First-principles data

pyrargyrite Ag3SbS3 (R3c) (-1.6% biaxial strain in the (0001) plane) was studied in PBEsol, where its average electron effective mass equals 0.42 m_e.
Within PBE, FeMn2CSn (P4/mmm) (at a pressure of 4 GPa) is found to have a magnetization M of 0.54 Bohr magnetons per atom.
Within r²SCAN, rock-salt RbBr (Fm-3m) (remark: without LO-TO splitting) is found to have a highest optical phonon frequency at Γ of 88 1/cm. When RbBr (Fm-3m) is measured, the highest zone-centre phonon is 88 cm⁻¹ (film, far-infrared transmission).
Within PBEsol, Cs2CrCl4 (I4/mmm) (ε_biax = -1% in the (001) plane) is found to have an average volume per atom of 29.4 A^3/atom.
PbGe7 (Pmm2) (+3% shear deformation between [100] and [010]) was studied in r²SCAN, where its computed band gap equals 0.00 eV.
Within HSE06@PBE, CuAu-ordered GaAlAs2 (P-4m2) (-2% biaxial strain in the (001) plane) is found to have a computed smallest direct gap of 1.693 eV.
4H-SiC ((0001) plane strained biaxially by -2.4%, remaining dimensions unchanged) was studied in GW (G₀W₀@PBE), where its computed smallest direct gap equals 4.215 eV. When unstrained SiC (3C, F-43m) is measured, the smallest direct gap is 6.0 eV (298 K).
Within LDA, CdScS2Cl (P2/m) is found to have a cell parameter a of 3.870 Å, a lattice constant b of 3.586 Å, a c-axis lattice parameter of 7.881 Å, a mass density of 4.022 g/cm3, an average nearest-neighbor distance of 2.524 Å and an angle β between the conventional lattice vectors a and c of 104.1 degrees.